Computed values

Crystal, Space group, Case, Theory, Calculated band gap Eg [eV], expt.
tetragonal cadmium lead phosphide (CdPbP2), "I-42d, no. 122", -, HSE06, 0.18, -
monoclinic GeO2 (001), "C2/m, no. 12", t_film = 15.1 Å, HISS, 5.65, "bulk GeO2 (rutile, P42/mnm): band gap 4.68 eV (10 K, optical absorption)"
tetragonal calcium indium nitride (CaInN), "P4/nmm, no. 129", "(110) surface, t_film = 10.2 Å", HSE06, 0.00, -
W6Ni7, R-3m, "(10-11) surface, 8.0 Å film", vdW-DF3-opt1, 0.00, -
HfTi2Te6, P-31m, -, HSE06+D3(BJ), 0.00, -
SrLa2, -, "(110) film, about 8 Å thick", HSE06, 0.00, -
rhombohedral intermetallic UPt (11-20), "R-3m, no. 166", t_film = 7.1 Å, PBEsol+SOC, 0.00, "bulk UPt (phase not stated): band gap 0 eV (a metal, no gap)"
rhombohedral titanium silver telluride (Ti3AgTe6), "R-3, no. 148", "(11-20) surface, t_film = 9.8 Å", HSEsol, 0.00, -
monoclinic intermetallic CuPdCo8Ni, "Cm, no. 8", -, PBEsol, 0.00, -
hexagonal zirconium nickel silicide (ZrNi2Si), "P63/mmc, no. 194", "(10-10) surface, t_film = 3.4 Å", PBEsol, 0.00, -
orthorhombic Zn2AlNO2, "Cmc21, no. 36", -, N12-SX, 3.53, -
orthorhombic intermetallic VCr5 (010), "Cmmm, no. 65", t_film = 12.0 Å, HSE06, 0.00, -
monoclinic intermetallic Pt6Ag5 (100), "C2/m, no. 12", t_film = 7.4 Å, vdW-DF-C09, 0.00, -
tetragonal intermetallic NiAu2Zn3 (101), "P4/mmm, no. 123", t_film = 8.6 Å, HSE06, 0.00, -
Pd8Cu2In, C2/m, -, HSEsol, 0.00, -
rhombohedral magnesium lead selenide (MgPbSe2), "R3m, no. 160", "(11-20) surface, t_film = 12.0 Å", HSE06, 2.16, -